Compound, Space group, Case, Method, Remark, Result, experiment
intermetallic Ca3Ru4Ga4, "I-43m, #217", -, r2SCAN meta-GGA, -, G-modulus 42 GPa; elastic modulus (E) 111 GPa, -
BaCdSiSe4, Ama2, -, "HSE06 with spin-orbit coupling where it matters, at 300 K", -, HSE06 hole DOS mass 1.07 mₑ, -
intermetallic ScAu4, "I4/m, #87", (301)-oriented surface, r2SCAN meta-GGA, -, surface energy γ 1.29 J m⁻², -
intermetallic La6FeSn2, "Fm-3m, #225", -, r2SCAN meta-GGA, -, G-modulus 22 GPa; elastic modulus (E) 55 GPa, -
Sr4V4O11, Pm, -, r2SCAN+U, -, volume per atom 12.4 Å^3/atom, -
ZrMoO4, I41/amd, -, vdW-DF-cx, -, net magnetic moment μ 0.00 μB/atom, -
CrB-type ZrPd, -, -, r2SCAN meta-GGA, -, volume per atom 19.0 Å^3/atom, -
intermetallic ScZrPb, "P4/nmm, #129", -, r2SCAN meta-GGA, -, ΔHf -0.48 eV/atom, -
silver tin telluride (AgSn15Te16), "Im-3m, #229", -, r2SCAN+rVV10, -, net magnetic moment μ 0.00 μB/atom, -
aluminum molybdenum oxide (AlMoO4), "Cmmm, #65", -, r2SCAN+U, -, maximum on-site magnetic moment 0.52 μB; saturation magnetization 0.00 T; energy by which FM order is favored over the best competing order -46 meV per magnetic atom, -
tantalum nickel nitride (Ta4Ni2N), "Fd-3m, #227", (111)-oriented surface, the study of adsorption in BEEF-vdW (on RPBE's structures), -, Bayesian error estimate σ for the adsorption energy of hydrogen (BEEF-vdW) 0.06 eV, -
MnNi4Zn3, I4/mmm, -, r2SCAN meta-GGA, -, ΔHf -0.24 eV/atom, -
cesium gold bromide (Cs3Au2Br11), "P2_1/c, #14", -, r2SCAN+rVV10, -, G-modulus 5 GPa; elastic modulus (E) 14 GPa, -
wurtzite-stannite Cu2MgSiS4, -, -, r2SCAN+rVV10, -, calculated density 3.47 g/cm^3; energy relative to competing phases 8 meV/atom; cohesive energy per atom 4.24 eV/atom, "density = 3.392 g/cm³ (orthorhombic, from X-ray cell)"
inverse Heusler Fe2CoSi, "F-43m, #216", -, r2SCAN meta-GGA, -, net magnetic moment μ 1.31 μB/atom, "saturation moment per atom = 1.3 μB (polycrystal, 1.8 K, SQUID magnetometry)"
intermetallic YMnAl, "Imma, #74", -, r2SCAN meta-GGA, -, calculated energy gap 0.00 eV, -
Mg2GaSbN4, "Pmn2_1, #31", -, r2SCAN+rVV10, -, calculated density 4.82 g/cm^3; energy relative to competing phases 22 meV/atom; cohesive energy per atom 4.19 eV/atom, -
zirconium germanide (ZrGe), "Cmcm, #63", non-spin-polarized, r2SCAN meta-GGA, -, volume per atom 18.8 Å^3/atom, -
orthorhombic perovskite LaCrO3, -, (111)-oriented surface, r2SCAN meta-GGA, may be polar, surface energy γ 1.82 J m⁻², -
NiGeF6, "R-3, #148", -, r2SCAN+U, -, particle elongation (Gibbs–Wulff construction) 1.04; equilibrium crystal shape (ECS) flatness 1; area fraction of the dominant facet family in the Wulff shape 96 %; average surface energy of the equilibrium crystal shape 0.50 J m⁻²; formation energy of a 5-nanometer particle -2.499 eV/atom, -
delafossite AgAlO2, "R-3m, #166", -, "RPA on RPBE's orbitals, for r2SCAN's lowest face", -, surface energy in the random phase approximation 0.98 J m⁻², -
hafnium rhodium boride (HfRh3B), "Pm-3m, #221", (111)-oriented surface, r2SCAN+rVV10, -, vacuum work function 5.13 eV, -
magnesium silicide (MgSi), "Cmcm, #63", -, r2SCAN meta-GGA, -, G-modulus 19 GPa; elastic modulus (E) 52 GPa, -
Sc2SiO5, C2/c, elements: metals, r2SCAN meta-GGA, -, ΔE for the lowest-energy site swap of two unlike atoms 3.06 eV, -
yttrium germanide (Y3Ge2), "P4/mbm, #127", -, r2SCAN meta-GGA, the magnetic order is undecided, maximum on-site magnetic moment 0.11 μB; saturation magnetization 0.06 T; Fermi-level spin polarization magnitude 2 %, -
Zr8C2O, C2/m, (100) surface, r2SCAN meta-GGA, -, surface energy γ 1.89 J m⁻², -
intermetallic ScRu2, "P6_3/mmc, #194", -, r2SCAN meta-GGA, -, volume per atom 16.1 Å^3/atom, -
calcium magnesium sulfide (CaMgS2), "R-3m, #166", -, "r2SCAN+U ΔSCF, scaled to measurement", -, estimated position of the lowest-energy 4f–5d absorption of trivalent cerium 2.69 eV, -
sodium magnesium oxide (Na6MgO4), "P6_3mc, #186", -, r2SCAN meta-GGA, -, volume per atom 13.1 Å^3/atom, -
intermetallic ScHf2Ga3, "Imm2, #44", -, r2SCAN meta-GGA, -, volume per atom 18.8 Å^3/atom, -
potassium copper selenide (KCuSe), "P6_3/mmc, #194", (11-24)-oriented surface, r2SCAN meta-GGA, -, surface energy γ 0.35 J m⁻², -
intermetallic Hf4Rh5Ir, "Cmmm, #65", (001)-oriented surface, r2SCAN meta-GGA, -, surface energy γ 1.87 J m⁻², -